{"formula": "rhombohedral Sn2Pb11Si", "sg": "No. 160", "xc": "PET-MAD-S 1.6 (machine-learned potential)", "atomic volume [A^3/atom]": 38.8}
{"formula": "hexagonal Ti4CdC3", "sg": "No. 194", "xc": "PET-OMAD-S (machine-learned potential)", "atomic volume [A^3/atom]": 12.3}
{"formula": "Rh2O3(II)-type Fe2O3", "sg": "Pbcn", "case": "+1% uniaxial strain along [100]", "xc": "rigid-ion Morse (force field)", "atomic volume [A^3/atom]": 9.3, "measured": "unstrained Fe2O3 (R-3c): volume = 10.04 Å³/atom (diffraction)"}
{"formula": "triclinic C10H6S2", "sg": "No. 2", "case": "at 4 GPa", "xc": "r²SCAN+D3(BJ)", "atomic volume [A^3/atom]": 9.3, "measured": "C10H6S2 (P-1) at ambient pressure: volume = 11.80 Å³/atom (298 K, diffraction)"}